{"compound": "O3-lithium cobalt oxide", "system": "(11-20) facet, 4.2 Å film", "method": "optB86b-vdW", "workfunction [eV]": 4.59, "lab value": "LiCoO2 (R-3m): work function = 4.36 eV (p-type)"}
{"compound": "magnesium plumbide (Mg2Pb)", "space_group": "P-3m1, No. 164", "system": "(10-10) facet, 8.8 Å film", "method": "DFT-PBEsol", "workfunction [eV]": 3.77}
{"compound": "Li4RhH4", "space_group": "I4/m", "system": "(001) surface, 4.1 Å film", "method": "DFT-PBEsol", "workfunction [eV]": 3.07}
{"compound": "BiSbSeTe2", "space_group": "R3m, No. 160", "system": "atomically thin sheet, 3 layers", "method": "LDA+SOC", "remark": "doubtful", "workfunction [eV]": 5.65}
{"compound": "Co-Pd-Ni compound CoPdNi", "space_group": "P3m1, No. 156", "system": "(11-20) facet, 6.5 Å film", "method": "DFT-r2SCAN", "workfunction [eV]": 4.46}
{"compound": "SrCu2Ga", "space_group": "R-3m", "system": "(11-20) surface, 4.2 Å film", "method": "DFT-r2SCAN", "workfunction [eV]": 3.23}
{"compound": "Co-Ag-Cu compound CoAgCu2", "space_group": "P4/mmm, No. 123", "system": "(110) facet, 3.8 Å film", "method": "DFT-PBE", "workfunction [eV]": 4.59}
{"compound": "platinum (Pt)", "system": "(110) facet, 12.5 Å film", "method": "DFT-r2SCAN", "workfunction [eV]": 5.38, "lab value": "work function = 5.35 eV (fcc, (110) face)"}
{"compound": "rock-salt cadmium sulfide", "system": "(110) facet, 9.5 Å film", "method": "DFT-PBE", "workfunction [eV]": 4.89, "lab value": "CdS (P63mc): work function = 5.01 eV"}
{"compound": "WMo3N2 (tungsten molybdenum nitride)", "space_group": "Imm2, No. 44", "system": "(100) facet, 6.3 Å film", "method": "r2SCAN+rVV10", "workfunction [eV]": 4.03}
{"compound": "PdSn", "space_group": "Pnma", "system": "(010) surface, 7.8 Å film", "method": "DFT-PBEsol", "workfunction [eV]": 4.48}
{"compound": "CuAl2-type FeZr2", "system": "(101) facet, 10.4 Å film", "method": "DFT-r2SCAN", "workfunction [eV]": 3.77}
{"compound": "Hf2Ge (hafnium germanide)", "system": "(101)-oriented film, about 8 Å thick, with Li for the outermost Hf", "method": "DFT-PBE", "workfunction [eV]": 3.80}
{"compound": "nickel diantimonide (NiSb2)", "space_group": "Pnnm, No. 58", "system": "(010) facet, 12.7 Å film", "method": "DFT-PBE", "workfunction [eV]": 4.49}
{"compound": "orthorhombic chromium monoboride", "system": "(001) facet, 4.3 Å film", "method": "rev-vdW-DF2", "workfunction [eV]": 4.93, "lab value": "CrB (Cmcm): work function = 3.02 eV (extrapolated to 0 K from linear high-temperature dependence)"}
{"compound": "HfTaCN", "space_group": "R3m", "system": "(11-20) surface, 4.7 Å film", "method": "rev-vdW-DF2", "workfunction [eV]": 4.16}
{"compound": "HfZrN2 (hafnium zirconium nitride)", "space_group": "P4/mmm, No. 123", "system": "(110) facet, 4.5 Å film", "method": "PW91", "workfunction [eV]": 2.78}
{"compound": "tantalum iridium telluride (TaIrTe4)", "system": "Ta-site Nb (Nb_Ta) in a sheet, 25% Nb", "method": "DFT-PBE", "workfunction [eV]": 4.46}
{"compound": "CGePbSi", "space_group": "P3m1, No. 156", "system": "(11-20) facet, 5.7 Å film", "method": "DFT-PBEsol", "workfunction [eV]": 4.85}
{"compound": "Ti3S4", "space_group": "P63/m", "system": "(0001) surface, 5.0 Å film", "method": "DFT-PBE", "remark": "doubtful", "workfunction [eV]": 4.24}
{"compound": "γ-TiCu", "space_group": "P4/nmm", "system": "(001) surface, 17.5 Å film", "method": "DFT (LDA)", "workfunction [eV]": 3.56}
{"compound": "Ir-Cu compound IrCu", "space_group": "P-6m2, No. 187", "system": "(11-20) facet, 5.3 Å film", "method": "DFT-PBEsol", "workfunction [eV]": 5.14}
{"compound": "strontium hexaboride (SrB6)", "space_group": "Pm-3m, No. 221", "system": "(110) facet, 14.8 Å film", "method": "DFT-r2SCAN", "workfunction [eV]": 4.88, "lab value": "SrB6 (Pm-3m): work function = 2.67 eV (Richardson constant 0.14 A/cm2K2)"}
{"compound": "Cu2Sb-type MnAlGe", "space_group": "P4/nmm", "system": "(001) surface, 5.8 Å film", "method": "DFT-PBE", "workfunction [eV]": 4.54}